Q: What does MACE-MPA-0 (machine-learned potential) give for ZrTa2AlC4 (space group P1)?
A: The formation energy from the elements is -0.43 eV per atom.

Q: What does HSE06 give for Zn-site Sn (site 1 of 3) in intermetallic Ca₂Zn₄InGa₃ (space group C222) (1 in 12)?
A: The electronic density of states near the Fermi level (within about 0.4 eV) is 0.263 states/eV per atom.

Task: estimate the r²SCAN result for Se-site I in CdZn₅SeTe₅ (space group P3m1) (1 in 4).
Answer: substitutional energy 1.71 eV

Q: What does PBEsol give for the (111) surface plane of intermetallic RhNi₃ (space group Pm3̄m) (4.1 Å film)?
A: The electron work function is 5.19 eV.

Task: estimate the r²SCAN result for the (101̄0) surface plane of intermetallic Mg₂YPd₄Al (space group R3̄m) (6.5 Å film).
Answer: electron work function 3.57 eV

Task: estimate the PBEsol+SOC result for Nb-site Sr in indium orthoniobate (space group P2/c) (1 in 4).
Answer: total magnetization of the cell 3 Bohr magnetons, largest local magnetic moment (spin contribution) 0.523 Bohr magnetons and magnitude of the largest atomic orbital magnetic moment 0.002 Bohr magnetons

Q: What does rVV10 give for a 2D slab of tungsten(IV) telluride (space group P6̄m2) (1 layer)?
A: The cleaving energy is 0.41 J/m^2.

Q: What does HISS give for O-site S (site 2 of 3) in tellurium(IV) oxide (space group Ima2) (1 in 32)?
A: The calculated largest energy gap near the Fermi level is 3.841 eV and the calculated E_gap (HOMO-LUMO) is 3.841 eV.
In the lab, TeO2 (P41212) shows an optical gap of 3.69 eV (from a Tauc plot for an indirect gap, at room temperature, by diffuse reflectance, on a powder).